{"compound": "rhombohedral TlIBr6", "space_group": "R-3m", "method": "SevenNet-l3i5 (machine-learned potential)", "atomic volume [Å³/atom]": 39.3}
{"compound": "hexagonal La2ScFeO6 (lanthanum scandium iron oxide)", "space_group": "P-6m2", "method": "GGA-PBEsol", "atomic volume [Å³/atom]": 17.8}
{"compound": "Y3Ru2In", "space_group": "P4/mmm", "system": "+1% uniaxial strain along [100]", "method": "HSEsol", "atomic volume [Å³/atom]": 21.2}
{"compound": "Ag2HgGeSe3Te", "space_group": "Cm", "method": "SG4", "atomic volume [Å³/atom]": 26.8}
{"compound": "hexagonal Pt-Ag compound PtAg15", "space_group": "P-6m2", "method": "GFN1-xTB (tight binding)", "atomic volume [Å³/atom]": 18.8}
{"compound": "orthorhombic ZrTa2NiSi4 (zirconium tantalum nickel silicide)", "space_group": "Pmm2", "system": "at 3 GPa", "method": "GGA-PBEsol", "atomic volume [Å³/atom]": 14.7}
{"compound": "rhombohedral Ta4Cr3C7 (tantalum chromium carbide)", "space_group": "R3", "system": "spins parallel", "method": "GGA-PBEsol", "atomic volume [Å³/atom]": 10.0}
{"compound": "tetragonal LiCuGa2Te4 (lithium copper gallium telluride)", "space_group": "I-42m", "method": "r²SCAN", "atomic volume [Å³/atom]": 28.3}
{"compound": "trigonal PbCd2Se2Te", "space_group": "P3m1", "method": "DFT-LDA", "atomic volume [Å³/atom]": 24.7}
{"compound": "rhombohedral Mn-Ni compound Mn3Ni5", "space_group": "R-3m", "system": "at 2.5 GPa", "method": "PET-OMat-S (machine-learned potential)", "atomic volume [Å³/atom]": 10.6}
{"compound": "monoclinic In2Cu2Hf2Se5S", "space_group": "Pm", "method": "MACE-MPA-0 (machine-learned potential)", "atomic volume [Å³/atom]": 24.5}
{"compound": "orthorhombic Mn-W compound MnW5", "space_group": "Cmmm", "system": "spins alternating (010) planes", "method": "GGA-PBEsol", "atomic volume [Å³/atom]": 15.0}
{"compound": "trigonal Co-Cu-In compound Co2Cu3In5", "space_group": "P3m1", "system": "at 4 GPa", "method": "SevenNet-l3i5 (machine-learned potential)", "atomic volume [Å³/atom]": 17.3}
{"compound": "BaCaMg4P4", "space_group": "Cmmm", "method": "GGA-PBEsol", "atomic volume [Å³/atom]": 22.1}
{"compound": "tetragonal Fe-Co-Al compound Fe4CoAl5", "space_group": "P4/mmm", "method": "GGA-PBEsol", "atomic volume [Å³/atom]": 11.5}
{"compound": "monoclinic Sn2Ta2O7 (tin tantalum oxide)", "space_group": "C2/m", "method": "GGA-PBEsol", "atomic volume [Å³/atom]": 13.7, "measured": "Sn2Ta2O7 (Fd-3m): volume 13.04 Å³/atom (diffraction)"}
{"compound": "monoclinic hafnium triselenide", "space_group": "P21/m", "system": "-1% biaxial strain in the (001) plane", "method": "rev-vdW-DF2", "atomic volume [Å³/atom]": 23.0}
{"compound": "orthorhombic Sn3Pb3C4Ge2", "space_group": "Pmm2", "system": "-3% uniaxial strain along [100]", "method": "PET-MAD-S 1.6 (machine-learned potential)", "atomic volume [Å³/atom]": 21.0}
{"compound": "tetragonal Al2GeS", "space_group": "I-42d", "system": "at 4 GPa", "method": "r²SCAN", "atomic volume [Å³/atom]": 20.7}
{"compound": "trigonal Hg5ZnSe3Te3", "space_group": "P3m1", "method": "GGA-PBEsol", "atomic volume [Å³/atom]": 30.7}
{"compound": "orthorhombic Nb-Ag-Au compound Nb6AgAu3", "space_group": "Amm2", "method": "PET-OMat-S (machine-learned potential)", "atomic volume [Å³/atom]": 18.0}
{"compound": "orthorhombic SiSSe", "space_group": "Pmm2", "method": "HSE06+D3", "atomic volume [Å³/atom]": 23.7}
{"compound": "V6Cr2Mo3In", "space_group": "Immm", "system": "at 6 GPa", "method": "GGA-PBEsol", "atomic volume [Å³/atom]": 13.4}
{"compound": "cubic Ag3PSe4", "space_group": "P-43m", "method": "r²SCAN", "atomic volume [Å³/atom]": 25.2}
{"compound": "tetragonal Hf-Co-Al compound HfCo2Al", "space_group": "P4/mmm", "method": "r²SCAN", "atomic volume [Å³/atom]": 13.6}
{"compound": "triclinic C9H5N", "space_group": "P-1", "system": "at 1 GPa", "method": "r²SCAN+D4", "atomic volume [Å³/atom]": 10.1, "measured": "C9H5N (P-1) at ambient pressure: volume 11.57 Å³/atom (173 K, diffraction)"}
{"compound": "monoclinic Na2N2F", "space_group": "C2/m", "method": "PET-MAD-S 1.6 (machine-learned potential)", "atomic volume [Å³/atom]": 12.5}
{"compound": "rhombohedral Ba6Mo2N6O", "space_group": "R-3", "method": "GGA-PBEsol", "atomic volume [Å³/atom]": 21.5}
{"compound": "orthorhombic Ni2SSe", "space_group": "Cmmm", "method": "GGA-PBEsol", "atomic volume [Å³/atom]": 16.8}
{"compound": "MgNi6As4", "space_group": "P-6m2", "method": "BEEF-vdW", "atomic volume [Å³/atom]": 13.9}
{"compound": "rhombohedral Au2AlGaO4 (gold aluminum gallium oxide)", "space_group": "R-3m", "method": "HSE", "atomic volume [Å³/atom]": 11.6}
{"compound": "tetragonal Mg3WN4 (magnesium tungsten nitride)", "space_group": "I-42m", "method": "GGA-PBEsol", "atomic volume [Å³/atom]": 12.9}